a (100)-oriented MnSeO3 surface (Pnma, No. 62) (9.0 Å film) was studied in r²SCAN (remark: not the ground state), where its largest local magnetic moment (spin contribution) equals 4.577 μB.
fluorite EuF2 was studied in GGA-PBEsol, where its largest local magnetic moment (spin contribution) equals 6.662 μB.
Within r2SCAN+rVV10, H_i (q = 0) in rutile MnF2 (24-atom cell) (remark: doubtful) is found to have a largest local magnetic moment (spin contribution) of 4.202 μB.
An ultrathin sheet of cobalt chloride CoCl2 (P-3m1, No. 164) (2 layers) was studied in LDA (VWN)+U, where its largest local magnetic moment (spin contribution) equals 2.664 μB.
α-VSO5 was studied in LDA, where its largest local magnetic moment (spin contribution) equals 1.108 μB.
Measurements on CsCrCl3 (phase not stated) find an ordered moment of 3.2 μB (for Cr, neutron diffraction). Within LDA+U, β-CsCrCl3 (remark: not the ground state) is found to have a largest local magnetic moment (spin contribution) of 3.781 μB.
V_Si (q = 0) in Ge3Si3N8 (P-6, No. 174) (28-atom cell) was studied in r²SCAN (remark: doubtful), where its largest local magnetic moment (spin contribution) equals 0.637 μB.
As measured, CoF2 (P42/mnm) has an ordered moment of 2.57 μB (rutile, powder, for Co, neutron diffraction). rutile-type CoF2 was studied in GGA-PBE, where its largest local magnetic moment (spin contribution) equals 2.679 μB.
NiO8ICl (R3) was studied in rVV10, where its largest local magnetic moment (spin contribution) equals 1.524 μB.
Within r²SCAN, the cadmium manganese titanium oxide CdMnTi2O6 (Pc, No. 7) (remark: not the ground state) is found to have a largest local magnetic moment (spin contribution) of 4.081 μB.
Within GGA-PBEsol, a (11-20)-oriented surface of rubidium gadolinium sulfide RbGdS2 (R-3m, No. 166) (6.1 Å film) is found to have a largest local magnetic moment (spin contribution) of 6.772 μB.
Within LDA+U, poitevinite (H2CuSO5) is found to have a largest local magnetic moment (spin contribution) of 0.750 μB.
Within r2SCAN+D3(BJ), V_As (q = 0) (site 4 of 5) in gallium aluminum arsenide Ga4AlAs5 (R3m, No. 160) (40-atom cell) is found to have a largest local magnetic moment (spin contribution) of 0.074 μB.
Zr_Ta in tantalum oxide Ta2O5 (Cmmm, No. 65) (25% Zr) was studied in GGA-PBEsol, where its largest local magnetic moment (spin contribution) equals 0.175 μB.
Cd_Al in gallium aluminum nitride Ga3AlN4 (P3m1, No. 156) (under +3% of biaxial strain in the (0001) plane, 1 in 4) was studied in GGA-PBE, where its largest local magnetic moment (spin contribution) equals 0.072 μB.
Within GGA-PBE, V_Si (q = 0) in α-cristobalite SiO2 (P41212, No. 92) (24-atom cell) (remark: doubtful) is found to have a largest local magnetic moment (spin contribution) of 0.560 μB.
Within rSCAN, the lithium vanadium bromide Li6VBr8 (Fm-3m, No. 225) is found to have a largest local magnetic moment (spin contribution) of 2.661 μB.
As measured, EuO (Fm-3m) has an ordered moment of 6.9 μB (rock salt, for Eu). rock salt EuO was studied in PBE+U, where its largest local magnetic moment (spin contribution) equals 6.847 μB.
V_Hf (q = 0) in a sheet of hafnium zirconium selenide HfZrSe4 (24-atom cell) was studied in HSE03, where its largest local magnetic moment (spin contribution) equals 0.000 μB.
A (110)-oriented film of hafnium vanadium oxide HfVO4 (about 7 Å thick ({100} on the underlying tetragonal axes), with Se for the outermost O) was studied in HSE06, where its largest local magnetic moment (spin contribution) equals 1.552 μB.
Within GGA-PBEsol, the Eu-In-Bi compound EuIn2Bi2 (P-3m1, No. 164) is found to have a largest local magnetic moment (spin contribution) of 6.889 μB.
Within GGA-PBE, Ti_Zr in AuBe5-type ZrNi5 (1 in 4) is found to have a largest local magnetic moment (spin contribution) of 0.233 μB.
a (001)-oriented rutile VO2 surface (P42/mnm, No. 136) (4.3 Å film) was studied in PBE+U, where its largest local magnetic moment (spin contribution) equals 1.120 μB.
Within HSEsol, AgCrSeTe (Cm, No. 8) is found to have a largest local magnetic moment (spin contribution) of 3.252 μB.